{"compound": "Sc3AgAl3Ge2", "space_group": "P-62m", "method": "AM05", "mean density of states in a window of roughly ±0.2 eV centred on EF [states/eV per atom]": 0.547}
{"compound": "HfSnSSe3", "space_group": "P3m1, No. 156", "system": "2 GPa", "method": "HSE06+D3", "calculated minimum direct energy gap [eV]": 2.041}
{"compound": "CsSrH2F", "space_group": "P4/mmm, No. 123", "system": "+3% biaxial strain in (001), no Poisson relaxation", "method": "DFT-r2SCAN", "lowest q = 0 optical phonon frequency ν_opt (minus sign if imaginary) [cm⁻¹]": 28.31, "ε∞ (isotropic average)": 2.679, "direction-averaged n(0)": 1.637, "refractive index difference ne − no": -0.020}
{"compound": "Ga3AlAs3Sb", "space_group": "R3m, No. 160", "system": "+2.4% shear, axes [0001] and [1-100]", "method": "PET-OMat-S+D3(BJ) (machine-learned potential)", "elastic strain energy [meV/atom]": 1.393, "shear component of the stress tensor [GPa]": 0.771}
{"compound": "wurtzite boron phosphide", "space_group": "P63mc, No. 186", "method": "DFT-PBEsol", "mean atomic volume [Å³/atom]": 11.6, "measured": "BP (F-43m): volume 11.77 Å³/atom (diffraction)"}
{"compound": "Al6PAs2Sb3", "space_group": "P3m1, No. 156", "method": "M05", "calculated electronic band gap [eV]": 1.58}
{"compound": "Pb5Se4Te", "space_group": "C2/m, No. 12", "method": "rev-vdW-DF2", "remark": "doubtful: it includes the strain energy of another functional's geometry", "enthalpy of formation [eV per atom]": -0.54}
{"compound": "CdHgS2", "space_group": "P-4m2", "system": "1 + 1 superlattice", "method": "DFT-HSE06", "calculated electronic band gap [eV]": 1.23}
{"compound": "La2H2Te2SeS", "space_group": "Pm, No. 6", "method": "N12-SX", "calculated electronic band gap [eV]": 2.82}
{"compound": "NaAgHgGeSSe3", "space_group": "P1, No. 1", "method": "DFT-PBEsol", "lowest q = 0 optical phonon frequency ν_opt (minus sign if imaginary) [cm⁻¹]": 25.38}
{"compound": "Re2CoSn3", "space_group": "Cmmm, No. 65", "system": "using the Mn2CoSn3 cell parameters", "method": "DFT-PBEsol", "magnetization M [μ_B/atom]": 0.09}
{"compound": "ZrNb2ReS8", "space_group": "P3m1", "system": "-0.8% biaxial strain in the (0001) plane", "method": "HSE06+D3(BJ)", "remark": "doubtful", "mean atomic volume [Å³/atom]": 18.3}